Simulation summary

Crystal, Space group, System, measured, Theory, Remark, Result
AlZr4, I4/m, -, -, PBEsol, doubtful, bulk resistivity at room temperature 108.4 μΩ cm
PoS2, P-1, -, -, HSE06+D3(BJ), -, calculated energy gap 1.49 eV
BiScO3, Cc, +3% biaxial strain in the (001) plane, -, PBEsol, -, maximum first-shell Bi–neighbour separation r_max 2.521 angstrom; strain component in the direction normal to (001) -1.956 %
L12 Pd3Ti, -, +2% biaxial strain in the (001) plane, -, rVV10, -, mean density of states in a window of roughly ±0.2 eV centred on EF 0.737 states/eV per atom; mean Fermi speed 1.812 10⁵ m/s; energy relative to the unstrained structure 7.805 meV atom⁻¹; average in-plane stress (σxx + σyy)/2 (tensile > 0) 4.221 GPa
AgSrO2, P4/mmm, -, -, HSEsol+SOC, -, mean density of states in a window of roughly ±0.2 eV centred on EF 0.127 states/eV per atom
SnPtScLi, F-43m, -, -, MACE-MPA-0 (machine-learned potential), without LO-TO splitting, highest Γ-point phonon frequency 381 1/cm
Zn3Se2Te, Imm2, -1.5% biaxial strain in the (001) plane, -, PBEsol, -, cell volume per atom 23.8 Å^3/atom
PbSnCs4Sb4, I222, -, -, PET-OMAD-S (machine-learned potential), -, E_form -0.35 eV per atom
Ga2Te3 (digallium tritelluride), C2/m, -, "Ga2Te3 (α, F-43m): formation enthalpy -239 kJ/mol", LDA, -, E_form -0.19 eV per atom
AlAs (aluminum arsenide), -, +0.75% biaxial strain in the (110) plane, unstrained AlAs (F-43m): volume 22.67 Å³/atom (diffraction), PBEsol, -, cell volume per atom 23.2 Å^3/atom
BiInS, P21/m, -, -, PBEsol, -, cell volume per atom 28.6 Å^3/atom
Al5W, R32, +2.4% uniaxial strain along [1-100], -, HISS, -, calculated energy gap 0.00 eV
Ca4Au2AsP, P2/m, -, -, HSE06, -, ρ 4.929 g/cm^3; average nearest-neighbor distance ⟨dNN⟩ 2.947 angstrom; a-axis length 7.259 angstrom; length of lattice vector b 4.341 angstrom; c 7.521 angstrom; cell angle beta (conventional cell) 110.2 °
AuPdRhZr, Pmmm, -0.8% uniaxial strain along [010], -, r²SCAN, -, maximum first-shell Zr–neighbour separation r_max 2.911 angstrom; average transverse strain 0.288 %
AgPtCoSc, Pmmm, -, -, r²SCAN, -, cell volume per atom 15.6 Å^3/atom
W2IrRh, P4/mmm, -, -, LDA, -, wavenumber of the lowest-lying optical phonon at the Brillouin zone centre (negative if imaginary) 116.5 1/cm